Formula & Space group & System & Functional & Result & measured \\
\hline
Al₅PtCoTa & #25 & - & DFT-HSE06 & bulk modulus 156 GPa & - \\
alpha-cristobalite germanium oxide & - & uniaxial [110] strain of -0.8% & B3PW91 & calculated band gap 5.57 eV & unstrained GeO2 (rutile, P42/mnm): band gap 4.6 eV (single crystal, spectroscopic ellipsometry) \\